Calculated properties

Formula  Symmetry  Case  experiment  Method  Remark  Result
Sr2Cu3O5  Cmmm  -  a = 3.929 Å (290 K, powder X-ray diffraction, on the paper's own axes)  DFT-r2SCAN  -  lattice parameter a 3.915 Å; unit-cell parameter b 19.33 Å; unit cell dimension c 3.473 Å; density ρ 5.634 g/cm³; average nearest-neighbor distance 2.047 Å; shortest interatomic contact 1.887 Å
Ga2Al3N5  I-4m2  -  -  DFT-r2SCAN  -  lattice parameter a 3.129 Å; unit cell dimension c 22.07 Å
triclinic Co2Ir3Ru  P-1  -  -  DFT-PBEsol  not the ground state  lattice parameter a 2.655 Å; unit-cell parameter b 4.518 Å; unit cell dimension c 6.950 Å; density ρ 17.16 g/cm³; average nearest-neighbor distance 2.579 Å; average distance d_avg from Ru to the 12 nearest atoms 2.600 Å
trigonal Ba3O9ScSn2  P-3m1  sulfur on the oxygen site (SO) (next to 2 Sn), sublattice concentration 1/18  -  DFT-r2SCAN  -  lattice parameter a 5.914 Å; unit cell dimension c 7.339 Å; mean dopant-site bond length (CN = 2) 2.481 Å; ΔV/V (per-atom volumes) 3.850 %
InNTi2 MAX phase  -  cadmium on the indium site (CdIn), sublattice concentration 1/8  -  DFT-r2SCAN  -  lattice parameter a 3.074 Å; unit cell dimension c 13.99 Å; mean dopant-site bond length (CN = 12) 3.028 Å; ΔV/V (per-atom volumes) 0.053 %
quadruple perovskite Cu3LaO12Ru4  -  -  a = 7.478 Å (295 K, powder X-ray diffraction)  DFT-r2SCAN  -  lattice parameter a 7.451 Å
K2BaBiH  P2/m  Cs substituting for Ba, 1 in 6  -  DFT-r2SCAN  -  lattice parameter a 5.324 Å; unit-cell parameter b 5.331 Å; unit cell dimension c 5.817 Å; mean dopant-site bond length (CN = 2) 3.180 Å; ΔV/V (per-atom volumes) 1.798 %
monoclinic Ca3Hf4O12Sr  Pm  indium on the calcium site (InCa) (site 2 of 3), sublattice concentration 1/6  -  DFT-HSE06  -  lattice parameter a 5.622 Å; unit-cell parameter b 8.044 Å; unit cell dimension c 5.761 Å; mean dopant-site bond length (CN = 8) 2.735 Å; ΔV/V (per-atom volumes) 0.480 %
rhombohedral CeN2Sr  R-3m  -  a = 3.622, c = 17.958 Å (diffraction)  DFT-PBEsol  -  lattice parameter a 3.616 Å; unit cell dimension c 17.76 Å
trigonal Al3InN2P2  P3m1  -  -  DFT-r2SCAN  -  lattice parameter a 3.517 Å; unit cell dimension c 12.04 Å
AgSbGa2S5  -  Sn substituting for Sb in a sheet, 1 in 4  -  DFT-PBEsol  -  lattice parameter a 3.773 Å; geometric thickness (center to center of the outermost atoms) 12.62 Å; mean dopant-site bond length (CN = 6) 2.783 Å; relative variation of the area per atom -0.331 %
monoclinic HLiSe  Cc  -  -  DFT-PBEsol  -  lattice parameter a 5.770 Å; unit-cell parameter b 5.742 Å; unit cell dimension c 6.363 Å
tetragonal Hg2STe2Zn  I-4m2  chlorine on the sulfur site (ClS), sublattice concentration 1/5  -  DFT-r2SCAN  -  lattice parameter a 4.432 Å; unit cell dimension c 18.69 Å; mean dopant-site bond length (CN = 4) 2.992 Å; ΔV/V (per-atom volumes) 2.471 %
CrFe2Ni5  I4/mmm  -  -  DFT-PBEsol  doubtful  lattice parameter a 4.925 Å; unit cell dimension c 7.087 Å
monoclinic Cd5O6Zn  C2/m  -  -  DFT-r2SCAN  -  lattice parameter a 5.679 Å; unit-cell parameter b 9.860 Å; unit cell dimension c 5.672 Å
hexagonal CFeN2  P63/mmc  -  a = 3.269, c = 9.401 Å (293 K, diffraction)  DFT-PBEsol  not the ground state  lattice parameter a 3.052 Å; unit cell dimension c 9.664 Å; density ρ 4.084 g/cm³; average nearest-neighbor distance 1.457 Å; shortest interatomic contact 1.235 Å
chalcopyrite BCuSe2  -  -  -  DFT-r2SCAN  -  lattice parameter a 5.287 Å; unit cell dimension c 9.673 Å
wurtzite BP  P63mc  Au substituting for B, 1 in 36  -  DFT-r2SCAN  -  lattice parameter a 3.206 Å; unit cell dimension c 5.349 Å; mean dopant-site bond length (CN = 4) 2.266 Å; ΔV/V (per-atom volumes) 1.993 %
ScCoIn5  P4/mmm  Cu substituting for Co, 1 in 4  -  DFT-r2SCAN  -  lattice parameter a 4.508 Å; unit cell dimension c 7.297 Å; mean dopant-site bond length (CN = 8) 2.726 Å; ΔV/V (per-atom volumes) 1.164 %
cubic Br6Fr2ScTl  Fm-3m  -  -  DFT-HSE06  -  lattice parameter a 11.73 Å
tetragonal Al4Co2CuRu  I4/mmm  -  -  DFT-r2SCAN  -  lattice parameter a 3.945 Å; unit cell dimension c 12.52 Å
rhombohedral AgAl3Cu3  R3m  -  -  DFT-r2SCAN  -  lattice parameter a 2.751 Å; unit cell dimension c 45.54 Å; density ρ 6.334 g/cm³; average nearest-neighbor distance 2.615 Å; shortest interatomic contact 2.492 Å
monoclinic ordered SnS1.5Te0.5  Pm  bismuth on the tin site (BiSn) (site 2 of 4), sublattice concentration 1/8  -  r2SCAN+D3(BJ)  -  lattice parameter a 6.607 Å; unit-cell parameter b 3.770 Å; unit cell dimension c 12.51 Å; mean dopant-site bond length (CN = 6) 2.751 Å; ΔV/V (per-atom volumes) 1.136 %
triclinic C3MoTi2W  P1  scandium on the titanium site (ScTi) (site 2 of 2), sublattice concentration 1/8  -  DFT-r2SCAN  -  lattice parameter a 3.063 Å; unit-cell parameter b 5.298 Å; unit cell dimension c 5.275 Å; mean dopant-site bond length (CN = 5) 2.224 Å; ΔV/V (per-atom volumes) 1.571 %
rhombohedral CrGa3Rh4  R-3m  -  -  DFT-r2SCAN  -  lattice parameter a 4.262 Å; unit cell dimension c 20.75 Å
hexagonal Hf2S  P63/mmc  antimony on the hafnium site (SbHf), sublattice concentration 1/16  -  DFT-r2SCAN  -  lattice parameter a 3.373 Å; unit cell dimension c 11.95 Å; mean dopant-site bond length (CN = 3) 2.885 Å; ΔV/V (per-atom volumes) 1.295 %
tetragonal Nb2TaZr  P4/mmm  tungsten on the niobium site (WNb), W doping level: 5%  -  DFT-r2SCAN  -  lattice parameter a 3.335 Å; unit cell dimension c 6.891 Å; mean dopant-site bond length (CN = 14) 3.092 Å; ΔV/V (per-atom volumes) -0.408 %
Cr  Pm-3n  Y substituting for Cr (12-fold site), 1 in 32  -  DFT-r2SCAN  -  lattice parameter a 4.567 Å; mean dopant-site bond length (CN = 12) 2.725 Å; ΔV/V (per-atom volumes) 3.956 %
orthorhombic Si3Ta5  Fmmm  cadmium on the tantalum site (CdTa) (4-fold site), sublattice concentration 1/20  -  DFT-r2SCAN  -  lattice parameter a 9.236 Å; unit-cell parameter b 9.237 Å; unit cell dimension c 11.88 Å; mean dopant-site bond length (CN = 4) 2.570 Å; ΔV/V (per-atom volumes) 0.342 %
Ba3SiCl2  Immm  Te substituting for Cl, 1 in 10  -  DFT-r2SCAN  -  lattice parameter a 4.802 Å; unit-cell parameter b 6.575 Å; unit cell dimension c 14.14 Å; mean dopant-site bond length (CN = 6) 3.418 Å; ΔV/V (per-atom volumes) 1.905 %
tetragonal Co4CuPt5  P4/mmm  -  -  DFT-r2SCAN  -  lattice parameter a 2.692 Å; unit cell dimension c 18.45 Å
monoclinic CuGe2P3  Cc  -  CuGe2P3 (phase not stated): density = 4.318 g/cm³  DFT-r2SCAN  -  lattice parameter a 6.535 Å; unit-cell parameter b 11.35 Å; unit cell dimension c 6.551 Å; density ρ 4.369 g/cm³; average nearest-neighbor distance 2.268 Å; conventional unit-cell parameter β 109.2 degrees